formula, symmetry, system, experiment, functional, result
half-Heusler ThNiSn, -, -, -, r2SCAN's bands fitted to HSE06's (with spin-orbit coupling), Eg used (HSE06+SOC) 0.18 eV
B2 Dy1 Fe2, "Fddd, No. 70", (101) slab, -, r2SCAN, work function φ 3.52 eV
Ga1 Sb3 Ta2, "P4̄m2, No. 115", -, -, r2SCAN, volume 20.4 Å3/atom
Cl6 Cr1 Cs2 Na1, "Fm3̄m, No. 225", -, -, "HSE06 with independent particles, at long wavelengths", Δn(ω→0) (IPA on HSE06 bands) 0.000; HSE06 independent-particle refractive index in the long-wavelength limit 1.73
NaYGeO4, Pnma, -, -, r2SCAN, ion-clamped dielectric constant (r²SCAN) 3.07
Ge1 V7, "Pm3̄, No. 200", -, -, r2SCAN+rVV10, crystal density 6.74 g/cm^3; decomposition energy (negative if stable) -13 meV atom⁻¹; cohesion energy 5.02 eV/atom; electronic density of states at the Fermi level N(EF) 0.87 per eV per atom
Al2 As2 O7 Sr1, "R32, No. 155", -, -, HSE06, ΔEf -2.41 eV/atom
Cu1 Fe1 O3, "R3̄, No. 148", (21̄1̄3) slab, -, r2SCAN+U, E_surf 1.41 J/m^2
Al1 Cu3 Zn2, "Cmmm, No. 65", (010) slab, -, r2SCAN, E_surf 1.35 J/m^2
Ba1 Nb2 O6, "Pmma, No. 51", -, -, r2SCANh, magnetic moment 0.00 μB/atom
MgAuInSe3, Cm, -, -, G₀W₀@r2SCAN (with r2SCAN's spin-orbit coupling added), "minimum vertical band gap from one-shot GW with spin-orbit coupling 0.56 eV; calculated ΔEg (direct minus fundamental, SOC-corrected G0W0) 0.01 eV"
Ge1 Li2 Se4 Zn1, "Pc, No. 7", -, -, TASK, calculated smallest vertical gap minus fundamental gap at the TASK level 0.15 eV
CsGaS₂-mC16, -, -, -, "derived from AMSET without the carriers' screening of phonons (r2SCAN's bands fitted to HSE06's, with spin-orbit coupling), and from the phonons' Boltzmann equation (r2SCAN)", "figure of merit zT at 600 K and optimal electron doping, with κl scaled from its 300 K value 0.237"
Ge1 Ni2 Sr1, "P6₃/mmc, No. 194", -, -, r2SCAN, ΔEf -0.42 eV/atom
F1 La4 N3, "Cmmm, No. 65", -, -, r2SCAN, crystal density 7.00 g/cm^3; decomposition energy (negative if stable) 23 meV atom⁻¹; cohesion energy 5.81 eV/atom; electronic density of states at the Fermi level N(EF) 0.34 per eV per atom
Cu1 Hg1 Se2, "I4̄2d, No. 122", -, -, HSE06, largest atomic magnetic moment 0.12 μ_B; net magnetization 0.05 T
Al3 C1 Zr5, "P6₃/mcm, No. 193", -, -, "r2SCAN, from the optical spectrum", ħω_p (Drude) 3.45 eV
NaHf4N5, Immm, -, -, r2SCAN, crystal density 11.45 g/cm^3; decomposition energy (negative if stable) 33 meV atom⁻¹; cohesion energy 6.78 eV/atom; electronic density of states at the Fermi level N(EF) 0.16 per eV per atom
2H-BaCoO₃, "P6₃/mmc, No. 194", -, -, r2SCAN, incompressibility 101 GPa
cubic AlSb, -, -, volume 28.86 Å³/atom (diffraction), r2SCAN+rVV10, volume 29.2 Å3/atom
hexagonal La₂O₂S, -, -, -, HSE06, calculated band-gap energy 4.09 eV
Ba3 Hf2 O7, "I4/mmm, No. 139", -, -, PBE0, magnetic moment 0.00 μB/atom
O9 Sr2 V3, "Cc, No. 9", -, -, "r2SCAN+U with the gap of HSE06, with independent particles", optical constant k of the film at 365 nm 0.01; 365 nm refractive index (RI) of the film 2.20
Cu2 Ge1 Mg1 Te4, "I4̄2m, No. 121", -, -, r2SCAN, G-modulus 22 GPa; elastic modulus (E) 57 GPa
Au1 Cd1 Cu1 Si1 Te4, "I4̄, No. 82", (101) slab, -, r2SCAN+rVV10, E_surf 0.44 J/m^2
yttrium francisite (YCu₃O₂(SeO₃)₂Cl), -, -, -, r2SCAN+U, ΔEf -1.46 eV/atom
alpha-Cu₃V₂O₈, "P1̄, No. 2", element: Cu, -, PBEsol+U+V, mean linear-response U 9.51 eV; average intersite interaction V with the ligands from linear-response theory 1.17 eV; d character of the VBM (PBEsol+U+V) 12 %
eitelite Na₂Mg(CO₃)₂, -, -, volume 10.52 Å³/atom (diffraction), rev-vdW-DF2, volume 10.5 Å3/atom
Cu4 In1 Mn1, "P6₃mc, No. 186", (101̄1) slab, -, r2SCAN, E_surf 1.53 J/m^2
Hg8Bi, I4/mmm, -, -, r2SCAN+rVV10, calculated band-gap energy 0.00 eV
Cu2ZnSiSe3S, Cm, -, -, Boltzmann equation in r2SCAN, "wave-like tunneling fraction of the lattice thermal conductivity at room temperature from the Boltzmann transport equation with r2SCAN 2.06 %; ratio of maximum to minimum directional lattice thermal conductivity at room temperature from the Boltzmann transport equation with the r2SCAN functional 1.04; κ_lat along the lowest-conductivity axis (T = 300 K, BTE, r²SCAN) 5.21 W/m·K; average phonon linewidth-to-frequency ratio at room temperature from the Boltzmann transport equation with r2SCAN 2.41 %; κl,avg (300 K, phonon BTE, r2SCAN) 5.28 W/m·K"
Cd3Nb2O8, Cmce, -, -, HSE06, calculated band-gap energy 4.73 eV